CeRuAsO (P4/nmm) by MACE-MPA-0 (machine-learned potential) → V/N 17 A^3/atom
CsHgInF6 (P312) by HSE06 → V/N 22 A^3/atom
Mn6BGe2 (P-62m) by SevenNet-l3i5 (machine-learned potential) (remark: doubtful: it relaxed to a cell whose proportions differ from the given one's by over 8%) → V/N 11 A^3/atom
stannic selenide (I4/mcm) by LDA → V/N 24 A^3/atom [experiment: SnSe2 (P-3m1): volume 25.64 Å³/atom (diffraction)]
Ti2CuAl2 (R3m) by PET-OMAD-S (machine-learned potential) → V/N 15 A^3/atom
PNO2F6 (C2/m), +1% equibiaxial strain in (001) by MACE-MPA-0+D3(BJ) (machine-learned potential) → V/N 13 A^3/atom
CoIn2 (Fddd), under an applied pressure of 5 GPa by HSE06 → V/N 17 A^3/atom [experiment: CoIn2 (Fddd) at ambient pressure: volume 18.46 Å³/atom (diffraction)]
Au9CuAg2 (Cmmm) by HSE06 → V/N 17 A^3/atom
A-gadolinium sesquioxide by r2SCAN → V/N 14 A^3/atom [experiment: Gd2O3 (Ia-3): volume 15.70 Å³/atom (diffraction)]
YRhH6 (R-3m), ε_[0001] = -3%, uniaxial by PBEsol → V/N 8 A^3/atom
MoAl4 (I4/m) by HSE06 → V/N 15 A^3/atom
tellurium (R-3), under an applied pressure of 1 GPa by LDA → V/N 31 A^3/atom [experiment: Te (P3121) at ambient pressure: volume 33.94 Å³/atom (diffraction)]